Ta2BiInO8 in P-1, #2, -1.6% biaxial strain parallel to (001) / HSE06 / calculated minimum vertical band gap: 4.537 eV / total energy per atom referenced to zero strain: 5.336 meV per atom / mean biaxial stress (tension positive): -4.262 GPa
wurtzite BP in P63mc / CAM-B3LYP / calculated minimum vertical band gap: 6.666 eV [experiment: BP (F-43m): smallest direct gap 4.25 eV (film, photo- and electroreflectance)]
LaOI in P4/nmm / PBEsol+D3 / calculated minimum vertical band gap: 3.143 eV [experiment: optical gap 4.82 eV (powder, diffuse reflectance edge)]
ordered PbS0.25Se0.25Te0.5 in Pmm2, #25 / HSE06 / calculated minimum vertical band gap: 0.805 eV / harmonic average of the effective mass of holes over crystal directions: 0.120 m₀
ordered Cd0.25Zn0.75O in P-4m2, #115, same cell size and shape as MgZn3O4 / BLYP / calculated minimum vertical band gap: 0.546 eV [experiment: Cd0.25Zn0.75O (alloy, P63mc): band gap 2.46 eV (film, near-band-edge luminescence)]
Y2H2SeS3 in Pm, +0.75% uniaxial strain along [010] / optB88-vdW / calculated minimum vertical band gap: 2.198 eV
TaBiBa2O6 in R-3, #148, +2% biaxial strain parallel to (10-10), zero out-of-plane strain / HSE06 (remark: doubtful: the cells may differ in a second way, such as a distortion that only some of them made, so their differences needn't come from the stated change) / calculated minimum vertical band gap: 3.667 eV [experiment: TaBiBa2O6 (R-3): band gap 3.2 eV (film, 40 nm, optical absorption)]
rhombohedral BiBaO3, +1.6% [0001] uniaxial strain, lateral dimensions fixed / PBEsol (remark: doubtful: the gap is so narrow that the bands may be crossed or inverted) / calculated minimum vertical band gap: 0.943 eV
CdLuPO in R-3m, #166, same cell size and shape as LuZnPO / HSE06 / calculated minimum vertical band gap: 1.300 eV
BiBaK in F-43m, #216, same cell size and shape as KBaSb / N12-SX / calculated minimum vertical band gap: 1.859 eV
RuC4O4 in Ibam, #72 / DD-RSH-CAM+SOC / calculated minimum vertical band gap: 4.307 eV
HfSeH2 in Pmn2_1, #31, -2% uniaxial strain parallel to [100] / PBEsol / calculated minimum vertical band gap: 0.470 eV
ordered SrGe2Sb1.5As0.5 in Cm, #8 / N12-SX / calculated minimum vertical band gap: 0.248 eV
ordered TiRhAs0.5P0.5 in P-4m2, #115 / HLE16 / calculated minimum vertical band gap: 0.599 eV
Tl3H2F in I4/mmm, #139 / evGW0@r2SCAN / calculated minimum vertical band gap: 1.716 eV
ordered BeBr1.5I0.5 in Cm, #8 / LDA / calculated minimum vertical band gap: 4.547 eV
Si5C3Ge2 in I-4m2 / GFN1-xTB (tight binding) / calculated minimum vertical band gap: 0.416 eV
BiAlCd2O6 in R3, #146, same cell size and shape as Mg2AlBiO6 / HSE06 / calculated minimum vertical band gap: 2.651 eV
Ga3AlAs2P2 in Cmm2 / HSE06 / calculated minimum vertical band gap: 1.939 eV
NbGaSr2O6 in I4/m, #87 / PBE0 / calculated minimum vertical band gap: 5.727 eV [experiment: band gap 3.8 eV (powder, diffuse reflectance)]
CdZnTe2 in Pmm2, +1% biaxial strain in the (001) plane / RS-DDH / calculated minimum vertical band gap: 1.681 eV
TiSrN2 in P4/nmm, #129 / ωB97X / calculated minimum vertical band gap: 6.553 eV [experiment: band gap 1.63 eV (polycrystal, optical absorption edge)]
ordered Ga0.5Al0.5Se0.5S0.5 in P3m1, #156, -1% biaxial strain parallel to (0001) / GW (G0W0 from r2SCAN) / calculated minimum vertical band gap: 3.485 eV
B5N2P2As in I-4m2, #119, -1% uniaxial strain parallel to [001] / r2SCAN50 / calculated minimum vertical band gap: 3.446 eV
CdAgAsS4 in I-4, #82, same cell size and shape as AgZnAsS4 / evGW0@r2SCAN / calculated minimum vertical band gap: 2.910 eV
ordered GaTe0.75Se0.25 in P3m1, #156 / PBEsol+D3(BJ) / calculated minimum vertical band gap: 0.411 eV
ordered Sn0.125Si0.875 in P-4m2, #115, +2.4% biaxial strain parallel to (001) / vdW-DF-C09 (remark: doubtful: the gap is so narrow that the bands may be crossed or inverted) / calculated minimum vertical band gap: 0.285 eV
Al2Cs2As2S in C2/m, #12, same cell size and shape as Cs2Al2P2S / r2SCAN / calculated minimum vertical band gap: 2.146 eV
ScLaO3 in P2_1/m, #11 / HSE06 / calculated minimum vertical band gap: 5.415 eV [experiment: ScLaO3 (Pnma): band gap 6.0 eV (onset of optical conductivity)]
Ca6SeSTe4 in C2/m, #12 / HLE17 / calculated minimum vertical band gap: 2.315 eV
GaTaO4 in C2/m, on the lattice of InTaO4 / HSE06 / calculated minimum vertical band gap: 5.456 eV
ordered Ca2NCl0.5I0.5 in P-6m2, #187, pressure: 8 GPa / TPSSh / calculated minimum vertical band gap: 3.110 eV